First-principles data

Compound; Symmetry; System; measured; Theory; Incompressibility [GPa]
zinc-blende CdTe; -; (001)-plane biaxial strain: +1.2%; unstrained CdTe (F-43m): bulk modulus = 42.1 GPa; GGA-PBEsol; 40
CdAg; Pm-3m; -; -; GGA-PBEsol; 97
tetragonal SiS2; I-42d; -; -; GGA-PBEsol; 27
cubic NbRuSi; F-43m, #216; -; -; r²SCAN; 195
Al4AsP3; P-43m; -; -; PET-OMat-S (machine-learned potential); 79
Li4Br3Cl; Pm-3m; -; -; GGA-PBEsol; 30
rhombohedral BaCO3; R3m, #160; +1.5% uniaxial strain parallel to [0001]; BaCO3 (Pnma): bulk modulus = 48 GPa (powder, high-pressure X-ray diffraction); GGA-PBEsol; 48
cubic PtBiSe; P213, #198; -; -; PET-OMAD-S (machine-learned potential); 100
trigonal HgZn2S2Te; P3m1, #156; -; -; GGA-PBEsol; 60
B2 ScCd; Pm-3m, #221; -; -; PET-OMAD-S (machine-learned potential); 70
beta-Sn; -; -; bulk modulus = 52 GPa (polycrystal, annealed, commercial purity); GGA-PBEsol; 57
tetragonal TaSi2C3; I-4m2, #119; -; -; DFT-LDA; 218